DFT results

ordered Hg0.5Zn0.5Se (P3m1, No. 156) by DFT-LDA (remark: doubtful: it includes the strain energy of another functional's geometry) => formation enthalpy -0.38 eV per atom
tantala (Cmmm, No. 65), neutral Ta-site vacancy, 28-atom cell by DFT (PBEsol) => mean radial displacement of the defect's first coordination shell (positive outward) -0.089 angstrom, displacement d_max of the most displaced host atom 1.294 angstrom
Bi3SbTe6 (Pm, No. 6), freestanding sheet, 2 layers by r²SCAN+rVV10 (remark: doubtful) => electron affinity 4.43 eV
ScBi2AlO6 (R-3, No. 148), Sn incorporated on the Bi sublattice, 1 in 8 by DFT (PBE) (remark: doubtful: it includes the strain energy of another functional's geometry) => ΔE_sub 0.69 eV
Mo3S4Te2, neutral S-site vacancy (site 1 of 4) in a sheet, 27-atom cell by DFT-LDA (remark: doubtful) => VBM depth below vacuum 4.89 eV
NiPtGeSi (Pmn2_1, No. 31), (100) face, 7.1 Å film by r2SCAN meta-GGA => E_vac − EF 4.85 eV
stibiocolumbite (SbNbO4), neutral Nb interstitial, 48-atom cell, from the pure elements by r2SCAN meta-GGA => formation energy 1.31 eV
ordered Cd0.25Zn0.75S0.75Se0.25 (Cm, No. 8), neutral S interstitial, 32-atom cell, from the pure elements by vdW-DF2 (remark: doubtful: it includes the strain energy of another functional's geometry) => formation energy 3.21 eV
wurtzite cadmium telluride, (10-10) face, 4.0 Å film by HSE06 hybrid DFT => calculated minimum direct band gap 2.484 eV; vs measured: CdTe (P63mc): band gap = 1.47 eV (film, UV-Vis absorption)
3R-tungsten disulfide (R3m, No. 160) by DFT-LDA => effective mass of electrons 0.49 m_0
PdAuSn6Bi2 (P2, No. 3), (001) face, 17.6 Å film by r2SCAN meta-GGA (remark: doubtful) => near-Fermi-level density of states (DOS, window half-width ≈ 0.2 eV) 0.410 states/eV per atom
ruthenium, (0001)-oriented film, about 9 Å thick, with Pt for the outermost Ru by DFT-LDA => near-Fermi-level density of states (DOS, window half-width ≈ 0.2 eV) 0.983 states/eV per atom
Li4BaN2 (I4_1/amd, No. 141) by DFT (PBE) => bulk modulus B0 51 GPa
PtTe (R-3m, No. 166), Sb incorporated on the Te sublattice, under +1% of biaxial strain in the (0001) plane, 1 in 14 by DFT (PBEsol) => near-Fermi-level density of states (DOS, window half-width ≈ 0.4 eV) 0.450 states/eV per atom
MgCdZnS3 (P3m1, No. 156), neutral antisite Mg on the Zn sublattice, 24-atom cell by HSE06@PBE => calculated energy gap between occupied and unoccupied states 2.935 eV
HfNb2C3 (C2/m) by PET-OMAD-S (machine-learned potential) => bulk modulus B0 261 GPa
spinel Fe2MnO4 by r2SCAN meta-GGA (remark: not the ground state) => near-Fermi-level density of states (DOS, window half-width ≈ 0.4 eV) 0.675 states/eV per atom, spin polarization ratio near the Fermi energy -3.15 %, maximum atom-resolved spin moment 4.240 Bohr magnetons; vs measured: ordered moment = 4.6 μB (spinel, for Mn, 4.2 K, tetrahedral A site, neutron diffraction)
ordered Mg0.25Zn0.75O, (010)-oriented film, about 8 Å thick ({110} on the underlying tetragonal axes), with Cd for the outermost Zn by DFT (PBE) => E_vac − EF 5.61 eV
In3P2As (P3m1, No. 156), neutral In-site vacancy (next to 4 P), 24-atom cell, from the pure elements by DFT (PBEsol) (remark: doubtful) => formation energy 3.95 eV
InGaAlN3 (P3m1, No. 156), Zn incorporated on the Ga sublattice, 1 in 4 by PBE+D3(BJ) => calculated largest energy gap near the Fermi level 1.019 eV, calculated energy gap between occupied and unoccupied states 0.000 eV
iron diantimonide (Pnnm, No. 58), (010) face, 9.8 Å film by WC => near-Fermi-level density of states (DOS, window half-width ≈ 0.2 eV) 0.797 states/eV per atom, spin polarization ratio near the Fermi energy -36.05 %, maximum atom-resolved spin moment 1.972 Bohr magnetons
ScCu2AlO4 (P-3m1, No. 164), (11-20) face, 4.5 Å film by DFT-LDA => electron affinity 3.07 eV
TaMo3Se8, Bi substituting for Mo (site 2 of 3) in a sheet, 1 in 9 by r2SCAN meta-GGA => near-Fermi-level density of states (DOS, window half-width ≈ 0.4 eV) 0.340 states/eV per atom
TiCrC2 (R-3m, No. 166), (11-20) face, 5.9 Å film by DFT (PBE) (remark: doubtful) => near-Fermi-level density of states (DOS, window half-width ≈ 0.2 eV) 0.582 states/eV per atom